SCAN run on Ge5Si (space group No. 164), biaxially strained by -1% in the (0001) plane finished: theoretical minimum direct energy gap = 0.277 eV
DFT (PBE) run on GeSi7 (space group No. 25), at a pressure of 1 GPa finished: theoretical minimum direct energy gap = 0.636 eV
LAK run on Al4PAs2Sb (space group No. 8) finished: theoretical minimum direct energy gap = 1.594 eV
HSE06@PBE run on orthorhombic tridymite (silica) (space group No. 20), +1% [010] uniaxial strain finished: theoretical minimum direct energy gap = 7.330 eV [measured: unstrained SiO2 (P42/mnm): optical gap = 8.75 eV (single crystal, 290 K, optical absorption threshold)]